Calculated properties

1. As2CdGeRb [P-1], ε_[100] = -2.4%, uniaxial: DFT (PBE) energy relative to the unstrained cell 1.266 meV/atom, uniaxial stress, positive in tension -0.551 GPa
2. C2N4Ti3Zr3 [Cm], ε_[010] = +1%, uniaxial: DFT (PBEsol) density of states within about 0.4 eV of the Fermi level 0.335 states/eV per atom, energy relative to the unstrained cell 1.369 meV/atom, uniaxial stress, positive in tension 4.125 GPa
3. tetragonal barium titanium oxide, ε_[001] = -1%, uniaxial: MACE-MPA-0 (machine-learned potential) lowest optical phonon at the zone centre (negative if imaginary) -165.8 cm⁻¹
4. CaO6PbTa2 [I-42m]: MACE-MPA-0 (machine-learned potential) lowest optical phonon at the zone centre (negative if imaginary) -80.07 cm⁻¹
5. HfVN2 [Imm2]: PET-OMat-S (machine-learned potential) shear modulus (Hill average) 179.0 GPa, Young's modulus (Hill average) 438.6 GPa, Poisson's ratio (Hill average) 0.225, longitudinal speed of sound in a polycrystal 6.987 km/s, transverse speed of sound in a polycrystal 4.161 km/s, elastic Debye temperature 629.5 K
6. AgAuZn6 [R-3m]: DFT (PBE) density of states within about 0.2 eV of the Fermi level 0.223 states/eV per atom
7. Zr2Ni2GeSi [Pmn21]: DFT-LDA volume 14.6 Å³/atom
8. Mn2NdSi2 [I4/mmm], ε_[001] = +1%, uniaxial: DFT (PBEsol) volume 15.7 Å³/atom [experiment: unstrained Mn2NdSi2 (I4/mmm): volume 16.98 Å³/atom (diffraction)]
9. BrSbSr [Fmmm]: revPBE+D3(BJ) formation energy -1.30 eV/atom
10. CGa2O [P-6m2]: DFT (PBE) formation energy -0.35 eV/atom
11. GeO8Si3 [Immm], biaxially strained by +2.25% in the (001) plane: RPBE+D3 volume 8.8 Å³/atom
12. C6ErMn12 [R-3m]: DFT (PBE) lattice constant a 9.260 Å, lattice constant c 7.520 Å
13. CGa2S [R3m]: SevenNet-l3i5+D3(BJ) (machine-learned potential) elastic constant C44 28.60 GPa
14. Mg2ZnO3 [P-3m1], +2% biaxial strain in the (0001) plane: LDA (VWN) calculated smallest direct gap 2.337 eV
15. O6Pb2SnTi [Pmm2]: MACE-MPA-0 (machine-learned potential) lowest optical phonon at the zone centre (negative if imaginary) -156.8 cm⁻¹
16. AlTl3 [P-6m2]: PET-OMat-S (machine-learned potential) volume 28.3 Å³/atom
17. AuTeI [P21/c]: optB88-vdW (remark: doubtful) hole mass (harmonic mean over directions) 0.893 m_e
18. CaV2O6 [C2/m]: DFT (PBE) (remark: doubtful) electron effective mass 5.23 m_e
19. B2 CoAl [Pm-3m], -1% uniaxial strain along [111]: LDA (VWN) density of states within about 0.2 eV of the Fermi level 0.455 states/eV per atom, mean Fermi velocity 3.142 10⁵ m/s
20. AlBSb2 [C2/m]: rev-vdW-DF2 formation energy 0.33 eV/atom
21. Al6TaW [P-6m2]: optB88-vdW density of states within about 0.2 eV of the Fermi level 0.606 states/eV per atom
22. AlSb [F-43m], on the lattice of GaSb: DFT (PBEsol) bulk modulus 59 GPa [experiment: unstrained AlSb (zincblende, F-43m): bulk modulus 59 GPa]
23. Bi2SSb2Te5 [C2/m]: PBE+D3(BJ) formation energy -0.20 eV/atom
24. LiBiCl4 [C2/m]: PBE+D4 (remark: doubtful) hole mass (harmonic mean over directions) 1.585 m_e